DFT results

At the r²SCAN level, cubic Pd₃Al (#221) (at the lattice parameters of Pd₃Sn) shows an elastic constant C44 of 54.69 GPa, a Poisson's ratio (Hill average) of 0.345, a longitudinal speed of sound in a polycrystal of 4.128 km/s, a transverse speed of sound in a polycrystal of 2.010 km/s and an elastic Debye temperature of 266.3 K.
At the MACE-MPA-0 (machine-learned potential) level, Sr2In6Si (P-3m1) shows an elastic constant C44 of 11.82 GPa, a Poisson's ratio (Hill average) of 0.371, a longitudinal speed of sound in a polycrystal of 2.854 km/s, a transverse speed of sound in a polycrystal of 1.292 km/s and an elastic Debye temperature of 143.4 K.
At the rigid-ion Morse (force field) level, rhombohedral Sc₂MnZrO₆ (#146) shows an elastic constant C44 of 87.90 GPa, a Poisson's ratio (Hill average) of 0.298, a longitudinal speed of sound in a polycrystal of 7.939 km/s, a transverse speed of sound in a polycrystal of 4.261 km/s and an elastic Debye temperature of 616.5 K.
At the PET-OMat-S (machine-learned potential) level, tetragonal Sc₂HfIn (#123) shows an elastic constant C44 of 66.66 GPa, a Poisson's ratio (Hill average) of 0.258, a longitudinal speed of sound in a polycrystal of 4.259 km/s, a transverse speed of sound in a polycrystal of 2.433 km/s and an elastic Debye temperature of 283.2 K.
At the EAM (force field) level, hexagonal PtAu₁₅ (#187) shows an elastic constant C44 of 21.62 GPa, a Poisson's ratio (Hill average) of 0.418, a longitudinal speed of sound in a polycrystal of 3.248 km/s, a transverse speed of sound in a polycrystal of 1.217 km/s and an elastic Debye temperature of 160.2 K.
At the PET-OMAD-S+D3(BJ) (machine-learned potential) level, tetragonal RbMg₄Bi₃ (#123) shows an elastic constant C44 of 11.31 GPa, a Poisson's ratio (Hill average) of 0.269, a longitudinal speed of sound in a polycrystal of 2.934 km/s, a transverse speed of sound in a polycrystal of 1.650 km/s and an elastic Debye temperature of 176.5 K.
At the PET-OMat-S (machine-learned potential) level, tetragonal Ti₄VN₄ (#87) shows an elastic constant C44 of 133.3 GPa, a Poisson's ratio (Hill average) of 0.250, a longitudinal speed of sound in a polycrystal of 8.919 km/s, a transverse speed of sound in a polycrystal of 5.151 km/s and an elastic Debye temperature of 781.8 K.
According to SevenNet-l3i5 (machine-learned potential), tetragonal Hf₄Pd₅In (#123) has an elastic constant C44 of 14.30 GPa, a Poisson's ratio (Hill average) of 0.439, a longitudinal speed of sound in a polycrystal of 3.429 km/s, a transverse speed of sound in a polycrystal of 1.131 km/s and an elastic Debye temperature of 144.6 K.
According to PET-OMat-S (machine-learned potential), tetragonal MnAlSi (#129) has an elastic constant C44 of 67.78 GPa, a Poisson's ratio (Hill average) of 0.294, a longitudinal speed of sound in a polycrystal of 7.284 km/s, a transverse speed of sound in a polycrystal of 3.934 km/s and an elastic Debye temperature of 543.2 K.
According to PET-OMat-S (machine-learned potential), tetragonal Nb₂Cu₃ (#129) has an elastic constant C44 of 78.50 GPa, a Poisson's ratio (Hill average) of 0.380, a longitudinal speed of sound in a polycrystal of 4.843 km/s, a transverse speed of sound in a polycrystal of 2.128 km/s and an elastic Debye temperature of 293.4 K.
According to PET-OMAD-S (machine-learned potential), Pd4Ge (P4/nbm) has an elastic constant C44 of 32.59 GPa, a Poisson's ratio (Hill average) of 0.402, a longitudinal speed of sound in a polycrystal of 4.467 km/s, a transverse speed of sound in a polycrystal of 1.810 km/s and an elastic Debye temperature of 246.0 K.
According to r²SCAN, BiNi2GaO6 (R3) has an elastic constant C44 of 68.13 GPa, a largest spin moment on one atom of 1.548 μB, a Poisson's ratio (Hill average) of 0.314, a longitudinal speed of sound in a polycrystal of 5.848 km/s, a transverse speed of sound in a polycrystal of 3.045 km/s and an elastic Debye temperature of 461.7 K.
According to optB88-vdW, HfS2 (P-3m1) (on the lattice of PtS2) has an elastic constant C44 of 56.15 GPa and a Poisson's ratio (Hill average) of 0.274.
At the EAM (force field) level, Ag5Cu4 (I4/mmm) shows an elastic constant C44 of 55.66 GPa, a Poisson's ratio (Hill average) of 0.383, a longitudinal speed of sound in a polycrystal of 3.969 km/s, a transverse speed of sound in a polycrystal of 1.728 km/s and an elastic Debye temperature of 235.2 K.
At the MACE-MPA-0 (machine-learned potential) level, trigonal Ga₈P₄As₃Sb (#156) shows an elastic constant C44 of 31.57 GPa, a Poisson's ratio (Hill average) of 0.284, a Vickers hardness (empirical estimate) of 5.349 GPa, a longitudinal speed of sound in a polycrystal of 5.029 km/s, a transverse speed of sound in a polycrystal of 2.764 km/s and an elastic Debye temperature of 322.5 K.
At the MACE-MPA-0 (machine-learned potential) level, tetragonal TaNi₄ (#87) shows an elastic constant C44 of 117.5 GPa, a Poisson's ratio (Hill average) of 0.326, a longitudinal speed of sound in a polycrystal of 5.161 km/s, a transverse speed of sound in a polycrystal of 2.624 km/s and an elastic Debye temperature of 381.0 K.
According to PET-OMat-S (machine-learned potential), tetragonal MoPt₂Cd (#123) has an elastic constant C44 of 55.99 GPa, a highest zone-centre vibration of the computed cell of 220.7 cm⁻¹, a Poisson's ratio (Hill average) of 0.338, a longitudinal speed of sound in a polycrystal of 4.112 km/s, a transverse speed of sound in a polycrystal of 2.033 km/s and an elastic Debye temperature of 267.0 K.
According to PET-OMAD-S (machine-learned potential), Ga3Al3P4As2 (P3m1) has an elastic constant C44 of 36.04 GPa, a Poisson's ratio (Hill average) of 0.269, a Vickers hardness (empirical estimate) of 6.206 GPa, a longitudinal speed of sound in a polycrystal of 5.929 km/s, a transverse speed of sound in a polycrystal of 3.334 km/s and an elastic Debye temperature of 399.7 K.
At the PET-OMat-S (machine-learned potential) level, ZrPtSi (P63mc) shows an elastic constant C44 of 84.12 GPa, a Poisson's ratio (Hill average) of 0.311, a longitudinal speed of sound in a polycrystal of 4.996 km/s, a transverse speed of sound in a polycrystal of 2.615 km/s and an elastic Debye temperature of 336.7 K.
At the GGA-PBEsol level, orthorhombic PbTe (#63) shows an elastic constant C44 of 38.43 GPa, an energy relative to the NiAs type structure of 1.19 meV/atom, a Poisson's ratio (Hill average) of 0.298, a longitudinal speed of sound in a polycrystal of 2.907 km/s, a transverse speed of sound in a polycrystal of 1.560 km/s and an elastic Debye temperature of 160.1 K. In the lab, PbTe (Fm-3m) shows a Poisson's ratio of 0.256 (isotropic average of measured elastic constants). In the lab, PbTe (NaCl type, Fm-3m) shows a longitudinal speed of sound of 2900 m/s and a transverse speed of sound of 1600 m/s, or 1.6 km/s. In the lab, PbTe (cubic, Fm-3m) shows a Debye temperature of 125 K (single crystal).
According to PET-OMAD-S (machine-learned potential), tetragonal La₂Pd₃CuSi₄ (#115) has an elastic constant C44 of 54.55 GPa, a Poisson's ratio (Hill average) of 0.337, a longitudinal speed of sound in a polycrystal of 4.905 km/s, a transverse speed of sound in a polycrystal of 2.435 km/s and an elastic Debye temperature of 312.7 K.
At the MACE-MPA-0 (machine-learned potential) level, GaAl4Sb5 (I-4m2) shows an elastic constant C44 of 33.38 GPa, a Poisson's ratio (Hill average) of 0.293, a Vickers hardness (empirical estimate) of 3.828 GPa, a longitudinal speed of sound in a polycrystal of 4.452 km/s, a transverse speed of sound in a polycrystal of 2.408 km/s and an elastic Debye temperature of 257.9 K.
According to PET-OMat-S (machine-learned potential), hexagonal VPtGa (#194) (remark: not the ground state) has an elastic constant C44 of 34.70 GPa, a Poisson's ratio (Hill average) of 0.358, a longitudinal speed of sound in a polycrystal of 4.428 km/s, a transverse speed of sound in a polycrystal of 2.082 km/s and an elastic Debye temperature of 284.3 K.
According to GGA-PBEsol, trigonal Cd₅ZnS₄Te₂ (#156) has an elastic constant C44 of 12.78 GPa, a Poisson's ratio (Hill average) of 0.370, a longitudinal speed of sound in a polycrystal of 3.751 km/s, a transverse speed of sound in a polycrystal of 1.706 km/s and an elastic Debye temperature of 191.4 K.